Simulation summary

r²SCAN run on LaThAl3 [Cmcm, #63] finished: volume per atom = 25.9 Å³ per atom
r2SCAN+rVV10 run on tetragonal bismuth(III) oxychloride [P4/nmm, #129] finished: volume per atom = 18.6 Å³ per atom; vs expt.: volume = 18.52 Å³/atom (diffraction)
rev-vdW-DF2 run on ilmenite potassium metaantimonate finished: volume per atom = 15.6 Å³ per atom; vs expt.: volume = 15.11 Å³/atom (diffraction)
PBE run on BaLaAl [Cmcm, #63] finished: volume per atom = 40.4 Å³ per atom